compound & space group & theory & remark & calculated band gap [eV] & measured \\
\hline
SrAgAsO4 & Cmcm & HSE & - & 3.2 & - \\
Al2Te4O11 & P21/c & r2SCANh & - & 4.0 & - \\
CsErCdTe3 & Cmcm, #63 & HSE & 4f levels left out & 2.2 & - \\
LiNbO2 & P63/mmc & HSE & - & 2.4 & - \\
Cs3Ca2F7 & I4/mmm, #139 & r²SCAN & - & 7.2 & - \\
Sc2Ti4O9 & P-3c1, #165 & r²SCAN & - & 0.0 & - \\
Al24TiB7N32 & P1, #1 & r²SCAN & - & 1.0 & - \\
Mg2GaSbN4 & Pmn2_1, #31 & HSE & - & 2.7 & - \\
La4AgO7 & P-1, #2 & HSE & - & 1.6 & - \\
NdNiB5O10 & P2_1/c, #14 & HSE & 4f levels left out & 5.2 & - \\
MgSb2O6 & P-31m & HSE & - & 4.4 & MgSb2O6 (P42/mnm): optical gap = 4.05 eV (the middle of three measurements from 3.86 to 4.3 eV, at an unstated temperature) \\
Zr3InN & Cmcm, #63 & DFT-LDA & - & 0.0 & - \\
Ti16Sn8O47Se & Cm, #8 & r2SCANh & - & 1.8 & - \\
NaCu3O2 & Ibam, #72 & r2SCANh & - & 2.0 & - \\
Sr2AgO2Cl & R-3m, #166 & HSE & - & 4.2 & - \\
CdSnSbP & Cc, #9 & r2SCAN+rVV10 & - & 0.3 & - \\